Computed values

Formula  Space group  System  Method  Remark  Result  lab value
L12 TaRh₃  Pm3̄m  -  DFT-PBEsol  -  density of states within about 0.2 eV of the Fermi level 0.518 states/eV per atom; mean Fermi velocity 5.381 10⁵ m/s; shear modulus (Hill average) 171.7 GPa; Young's modulus (Hill average) 431.2 GPa; elastic constant C11 463.8 GPa; elastic constant C12 209.7 GPa  -
NiCuAl₂ intermetallic  P4/mmm  -  DFT-PBE  without LO-TO splitting  highest zone-center phonon 334 cm-1  -
ordered AlAs₀.₅Sb₀.₅  P4̄m2  +1.5% biaxial strain in the (001) plane  DFT-r2SCAN  -  volume 26.5 Å³/atom  -
magnesium oxide (MgO)  -  -  PBE+D3  -  volume 9.4 Å³/atom  volume = 9.34 Å³/atom (diffraction)
ordered Sc₀.₅Al₀.₅N  R3̄m  +2.25% shear strain between [0001] and [11-20]  PBEsol on HSE06 bands+SOC  -  electron mobility at 300 K (mean over directions) 512.0 cm²/(V s); hole mobility at 300 K (mean over directions) 317.5 cm²/(V s)  -
rhombohedral KNbO3  R3m  -1.5% biaxial strain in the (0001) plane  RPBE  -  electron effective mass 1.12 m_e  -
HfVGe2  P4/mmm  -  DFT-PBEsol  not the ground state  formation energy -0.19 eV/atom  -
white tin (Sn)  -  +1% biaxial strain in the (001) plane  GFN1-xTB (tight binding)  -  energy relative to the unstrained cell 3.492 meV/atom; mean in-plane stress, positive in tension 2.523 GPa  -
CsCl-type AgCd  -  at 1.5 GPa  PET-OMAD-S (machine-learned potential)  -  volume 17.8 Å³/atom  AgCd (Pm-3m) at ambient pressure: volume = 18.46 Å³/atom (diffraction)
SrSb  P-62m  -  DFT-PBEsol  -  bulk modulus 35 GPa  -
Na  P63/mmc  -  DFT-PBE  -  volume 38.0 Å³/atom  volume = 37.81 Å³/atom (5 K, diffraction)
molybdenum arsenide (MoAs)  I4₁md  -  DFT-PBEsol  -  density 8.918 g/cm³; mean distance to the nearest neighbour 2.535 Å; lattice constant a 3.326 Å; lattice constant c 11.50 Å; mean distance from the Mo site to its 6 nearest neighbours 2.539 Å  -